Computed values

- Pb2HfTiO6 (P4/mmm): DFT (LDA) energy of formation -2.77 eV/atom
- Mo₃W₄N₇ (#187), P-6m2 ordered phase, 21% dissimilar pairs: PET-OMat-S (machine-learned potential) energy of formation -0.30 eV/atom
- cubic perovskite lanthanum indate: DFT-PBE (remark: doubtful: it includes the strain energy of another functional's geometry) energy of formation -2.17 eV/atom
- rutile VO2 (P42/mnm): vdW-DF2 (remark: doubtful: it includes the strain energy of another functional's geometry) energy of formation -2.65 eV/atom; vs experiment: formation enthalpy -713 kJ/mol (tetragonal)
- Ge3SnTe4 (P4/mmm): PET-OMAD-S (machine-learned potential) energy of formation -0.13 eV/atom
- vaterite calcium carbonate (Ama2 model): SCAN (remark: doubtful: it includes the strain energy of another functional's geometry) energy of formation -2.46 eV/atom; vs experiment: CaCO3 (calcite, R-3c): formation enthalpy -1206.9 kJ/mol, or -2.5018 eV/atom (298 K)
- Zn₂CuO₃ (#8): MACE-MPA-0 (machine-learned potential) energy of formation -1.20 eV/atom
- NbLuC₂ (#166): DFT-r2SCAN (remark: doubtful: it includes the strain energy of another functional's geometry) energy of formation -0.74 eV/atom
- wurtzite boron nitride: vdW-DF-cx energy of formation -1.60 eV/atom; vs experiment: formation enthalpy -263.2 kJ/mol (powder, 298.15 K, fluorine bomb calorimetry)
- GaTiCl₆ (#146): rVV10 energy of formation -1.53 eV/atom
- MnV₃NbTa (#160): DFT-r2SCAN (remark: doubtful: it includes the strain energy of another functional's geometry) energy of formation -0.16 eV/atom
- AgAu₂Sb (#187): PBE+D3(BJ) energy of formation 0.11 eV/atom
- ReTaNb₂ (#10): MACE-MPA-0 (machine-learned potential) energy of formation -0.17 eV/atom
- Ni₂Pt₃MnFe₂ (#65): SevenNet-0 (machine-learned potential) energy of formation -0.12 eV/atom
- Fe₃Cr₈Ge₃Si₂ (#221): DFT-PBE energy of formation 0.02 eV/atom
- WMo3O12 (Pm): r2SCAN+rVV10 (remark: doubtful: it includes the strain energy of another functional's geometry) energy of formation -2.15 eV/atom